β-Ca3Al2N4, H(i)
functional: r2SCAN+rVV10, against HSE06's band edges
formation energy of H_i⁺ at the VBM: -0.82 eV

Ba5GeTa36O96 (C2, monoclinic)
functional: HSE06
computed band gap with SOC: 3.25 eV

Cd3In2Se6(02-21) surface (R3, rhombohedral)
functional: r2SCAN+rVV10
surface energy per unit area: 0.54 J m-2

LaMgGa3 (I-4m2), no spin
functional: r2SCAN+rVV10
theoretical density: 5.91 g/cm³
E_coh: 3.60 eV per atom
electronic density of states at the Fermi level N(EF): 0.451 per eV per atom

Ca2GeO4 (Pnma, orthorhombic)
functional: DD-r2SCANH with spin-orbit coupling
DD-r²SCANH Eg(min. direct) − Eg(fundamental): 0.07 eV

KYMnWO6 (P2_1, monoclinic), V(O)^×
functional: r2SCAN
vacancy-induced change in total magnetic moment: 0.00 Bohr magnetons

Ag2CuPTe4 (I-4, tetragonal)
functional: HSEsol
computed smallest direct band-gap energy Eg,dir: 0.67 eV
computed band gap with SOC: 0.45 eV
theoretical density: 6.14 g/cm³
energy relative to competing phases: 56 meV atom⁻¹

CuBS2 (I-42d)
functional: HSE06
hole Fermi surface complexity factor (HSE06): 1.0
mh* in the lightest direction (HSE06): 0.76 m0
HSE06 hole effective mass along the heaviest direction: 1.01 m0
smallest HSE06-calculated vertical energy distance from the hole band to the next band near the VB edge: 0.27 eV
assured valence-band Fermi surface complexity factor Nv*K* from HSE06: 1.0
assured HSE06 hole DOS effective mass: 0.88 m0

Au6InAl2(0 0 1) surface (C2/c, monoclinic)
functional: r2SCAN+rVV10
surface energy per unit area: 0.97 J m-2

BaAl3Si (I4mm, tetragonal)
functional: PBEsol
computed E_gap: 0.00 eV

Sc2InN (P6_3/mmc, hexagonal), C(i)
functional: r2SCAN
C–host binding energy for a single guest atom: -1.99 eV
volume change on inserting one C atom: 13.8 Å³
change in the cell's net magnetic moment due to a single carbon interstitial: 0.00 Bohr magnetons

Y2AgGa3 (P3m1, trigonal)
functional: r2SCAN
crystal elongation from the Wulff construction: 1
ECS flatness: 1.151
largest {hkl} Wulff area fraction: 29 %
weighted surface energy of the Wulff shape: 1.24 J m-2
formation energy E_f of 5 nm NPs: -0.444 eV per atom
Wulff shape sphericity Ψ: 0.95

La4Pb2Bi (I-42d, tetragonal)
functional: r2SCAN+rVV10
incompressibility: 51 GPa

Cu2ZnSiS4 (Pc), (010) surface
functional: r2SCAN+rVV10
χ (semilocal DFT): 3.27 eV
VBM depth below vacuum (semi-local functional): 5.42 eV

GaAl7P8 (F-43m), (110) surface
functional: r2SCAN+rVV10
χ (semilocal DFT): 4.06 eV
VBM depth below vacuum (semi-local functional): 5.92 eV

Au2SnO3 (P2_12_12_1, orthorhombic)
functional: r2SCAN
average volume per atom: 15.9 A^3/atom

Na6GaAs3 (P-1, triclinic)
functional: r2SCAN+rVV10
theoretical density: 2.99 g/cm³
energy relative to competing phases: -28 meV atom⁻¹
E_coh: 2.48 eV per atom

BaMg8Hg15Cd8S32(1 1 4) surface (I-4, tetragonal)
functional: r2SCAN
remark: perhaps lowered by a distortion
surface energy per unit area: 0.44 J m-2

RbInMo6Se6 (P-6), (12-30) surface
functional: r2SCAN
remark: perhaps lowered by a distortion
surface energy per unit area: 0.19 J m-2

LaMgRu(1 0 0) surface (C2/m, monoclinic), sites: 2
functional: RPA, on RPBE's structures
adsorption energy of CO in the random phase approximation: -1.41 eV

ThNi2Zn9(2 1 0) surface (I4_1/amd, tetragonal)
functional: RPBE
remark: on (210), O next to Th, H to Ni and Th
dissociation barrier of adsorbed H2O (RPBE): 0.34 eV
RPBE energy of the H2O dissociation transition state relative to the gas-phase molecule and clean surface: -0.31 eV
RPBE dissociative adsorption energy of H2O (adjacent fragments): -1.73 eV

Pd20Sb7(01-12) surface (R-3, rhombohedral)
functional: r2SCAN+rVV10
work function φ: 4.84 eV

InGa2As3 (Cc)
functional: r2SCAN+rVV10
incompressibility: 69 GPa

Na2HoWO4(PO4) (Ibca, orthorhombic)
functional: HSE06
remark: 4f levels left out
computed smallest direct band-gap energy Eg,dir: 6.47 eV
computed band gap with SOC: 6.42 eV

NaTa3N5(1 0 0) surface (Cmcm, orthorhombic)
functional: r2SCAN
work function φ: 2.59 eV

ScRu2Sb(1 1 0) surface (Fm-3m, cubic)
functional: r2SCAN+rVV10
surface energy per unit area: 2.13 J m-2

BaCuSeF(1 0 0) surface (P4/nmm, tetragonal)
functional: r2SCAN
surface energy per unit area: 0.52 J m-2

CsCaP (P4/nmm, tetragonal)
functional: HSE06
computed E_gap: 2.38 eV

Ti3Rh5 (Pbam)
functional: r2SCAN
modulus of rigidity: 77 GPa
E-modulus: 206 GPa

PuAg2 (P6/mmm, hexagonal)
functional: r2SCAN
modulus of rigidity: 32 GPa
E-modulus: 85 GPa

monoclinic RbTaO3
functional: r2SCAN+rVV10
average volume per atom: 16.5 A^3/atom
measured: volume = 16.53 Å³/atom (diffraction)

ZrGe (Pnma), (211) surface
functional: r2SCAN
surface energy per unit area: 1.49 J m-2